Compound & Space group & Case & Functional & Calculated direct band gap [eV] & experimental value \\
\hline
ε-InSe & P$\bar{6}$m2, #187 & 2D slab, number of layers: 3 & SCAN & 1.157 & InSe (P-6m2): optical gap 1.9 eV (film, 2 layers, 300 K, photoluminescence) \\
ZrSnS4 & Imma & (110) surface, 5.1 Å film & rSCAN & 1.626 & - \\
K$_{3}$OBr & P4/mbm, #127 & (100) facet, film thickness 10.9 Å & r²SCAN+D4 & 0.878 & - \\
LiO & P$\bar{6}$m2, #187 & (11$\bar{2}$0) facet, film thickness 6.2 Å & HSE12 & 4.335 & bulk LiO (P63/mmc): optical gap 3.0 eV (powder, 295 K, UV/Vis diffuse reflectance) \\